Simulation summary

D019 Ti₃Sn / r2SCAN meta-GGA / lattice constant a: 5.891 Å / lattice constant c: 4.752 Å / density: 6.099 g/cm³ / mean distance to the nearest neighbour: 2.917 Å [experiment: a = 5.916, c = 4.764 Å (hexagonal D0_19, literature value), density = 6 g/cm³]
Zn6SeS2Te3 (space group P31m), +0.8% biaxial strain in the (0001) plane / Stillinger-Weber (force field) / energy relative to the unstrained cell: 1.650 meV/atom / mean in-plane stress, positive in tension: 1.357 GPa
NiC₃P₄ (space group No. 121), at 4 GPa / DFT (PBEsol) (remark: doubtful) / density of states within about 0.2 eV of the Fermi level: 0.047 states/eV per atom
In₂AlP₂As (space group No. 156) / DFT (PBEsol) (remark: without LO-TO splitting) / top optical phonon: 370 cm⁻¹
ordered Cd₀.₅Zn₀.₅Se (space group No. 160), +2% biaxial strain in the (0001) plane / DFT-LDA / strain normal to the (0001) plane: -1.564 %
GeTaCSn (space group No. 25) / DFT (PBE) / volume: 20 Å³ per atom
Ga₇P₆As (space group No. 8) / PBE0 / computed smallest direct gap: 3.211 eV
KLi₄NbO₅ (space group No. 2), +3% biaxial strain in the (001) plane / DFT (PBEsol) (remark: doubtful) / mean electron mass: 3.55 electron masses
CrWCN (space group No. 156) / r2SCAN meta-GGA (remark: doubtful: it includes the strain energy of another functional's geometry) / energy of formation: -0.2 eV per atom
HfNb₃WC₅ (space group No. 160) / r2SCAN meta-GGA (remark: doubtful: it includes the strain energy of another functional's geometry) / energy of formation: -0.6 eV per atom
Ga₂NP (space group No. 160) / PBE+D2 / density of states within about 0.2 eV of the Fermi level: 0.075 states/eV per atom
monoclinic manganese metavanadate / PET-OMat-S (machine-learned potential) / volume: 12 Å³ per atom [experiment: volume = 11.39 Å³/atom (diffraction)]
Na₄CuPdF₈ (space group No. 2), +1.6% biaxial strain in the (100) plane / MACE-MPA-0 (machine-learned potential) / volume: 14 Å³ per atom
GeSi₅ (space group No. 156) / r2SCAN meta-GGA / bulk modulus: 93 GPa
CoPt₇Ni₆ (space group No. 12), +1% uniaxial strain along [001] / DFT-LDA / lattice constant a: 8.015 Å / lattice constant b: 3.747 Å / lattice constant c: 11.96 Å / density: 16.73 g/cm³ / mean distance to the nearest neighbour: 2.572 Å / shortest distance from Ni to its first shell of neighbours: 2.569 Å
silicon disulfide, 2D sheet / PBE+SOC / ionization potential: 5.5 eV
NiRu (space group R-3m) / r2SCAN meta-GGA / density of states within about 0.2 eV of the Fermi level: 1.179 states/eV per atom / mean Fermi velocity: 4.070 10⁵ m/s
Ba₂OTe (space group No. 156) / DFT (PBE) (remark: doubtful: the cell is unstable against strain in DFT) / elastic constant C11: 21.55 GPa / elastic constant C12: 21.70 GPa / elastic constant C13: 21.52 GPa / elastic constant C33: 63.05 GPa / elastic constant C44: -9.09 GPa
TiTaNbRu₃ (space group No. 25), at 8 GPa / r2SCAN meta-GGA / volume: 15 Å³ per atom
MgSn5O6 (space group P4mm), +1.6% biaxial strain in the (001) plane / r²SCAN+D3(BJ) / mean electron mass: 0.37 electron masses
B1 calcium selenide / DFT (PBEsol) / mean electron mass: 0.37 electron masses
HfAgGe (space group I4/mmm) / rSCAN / density of states within about 0.2 eV of the Fermi level: 0.236 states/eV per atom
Sn₄C₃Ge (space group No. 156), -1.5% biaxial strain in the (11-20) plane / PET-MAD-S 1.6 (machine-learned potential) / volume: 18 Å³ per atom
Sb₂SeTe₂, 2D sheet, -3% biaxial strain in its plane / PET-OMat-S (machine-learned potential) / lowest optical phonon at the zone centre (negative if imaginary): 46.90 cm⁻¹